Calculated properties

rock-salt HfC [Fm-3m] by DFT (PBE) => volume 12.6 Å³/atom
rhombohedral antimony [#166], biaxially strained by -1.5% in the (10-10) plane by DFT (PBEsol) => volume 29.3 Å³/atom; vs measured: unstrained Sb (R-3m): volume = 29.96 Å³/atom (4 K, diffraction)